1. zinc-blende CuCl (F-43m), started as R3m: PET-MAD-S 1.6 (machine-learned potential) volume per atom 19.1 Å^3/atom; vs experimental value: volume 19.90 Å³/atom (diffraction)